Calculated properties

Calculations on PdBi2 (I4/mmm) with r2SCAN yield a volume of 25.2 Å³/atom. In experiments on it, the volume is 24.46 Å³/atom (diffraction). Calculations on CsTc2P2 (I4/mmm) with PBE yield a magnetic moment of 0.00 μB/atom. Calculations on rhombohedral InMgF3 (R-3) with HSE06 yield a calculated band gap of 1.68 eV. Calculations on Pt4AlSi (P4/nmm) with PBEsol yield a formation energy of -0.78 eV/atom. Calculations on tetragonal In8RhLa2 (P4/mmm) (nonmagnetic calculation) with r2SCAN yield a volume of 25.2 Å³/atom. As measured, In8RhLa2 (P4/mmm) has a volume of 24.77 Å³/atom (293 K, diffraction). With r2SCAN, we obtain for monoclinic ordered Cs0.25Li0.75N3 (C2/m) a calculated band gap of 3.02 eV. With HSE06, we obtain for KNaS (Pnma) a calculated least direct gap of 3.70 eV. Calculations on CaHBr (P4/nmm) with HSE06 yield a calculated least direct gap of 5.20 eV. Calculations on orthorhombic Pt5Zr2Sc2U (Cmcm) with r2SCAN yield a volume of 19.7 Å³/atom. With r2SCAN+rVV10, we obtain for monoclinic ferrous perrhenate (FeRe2O8) (C2/m) a density of 5.65 g/cm³, an energy above competing phases of 8 meV/atom, a cohesive energy of 5.68 eV/atom and a states at Fermi level of 0.12 per eV per atom. With r2SCAN, we obtain for orthorhombic barium chlorate (Ba(ClO3)2) (Fdd2) a density of 3.31 g/cm³, an energy above competing phases of 131 meV/atom and a cohesive energy of 3.28 eV/atom. Calculations on ICl (P21/c) with r2SCAN+D4 yield a volume of 34.9 Å³/atom. Measurements on it find a volume of 35.72 Å³/atom (diffraction). With r2SCAN+U, we obtain for monoclinic FeCoNaO3 (Cc) a largest atomic moment of 3.69 μB, a magnetisation of 0.00 T and a lead of parallel spins over the best other order of -136 meV per magnetic atom. Calculations on tetragonal PtFeSr2O6 (P4mm) with r2SCAN+U yield a formation energy of -1.95 eV/atom. With r2SCAN, we obtain for trigonal YEuNaF6 (P3) a formation energy of -4.04 eV/atom. Calculations on α-uranyl dihydroxide with r2SCAN+rVV10 yield a formation energy of -2.32 eV/atom. When it is measured, the formation enthalpy is -365.2 kcal/mol (α, 298 K).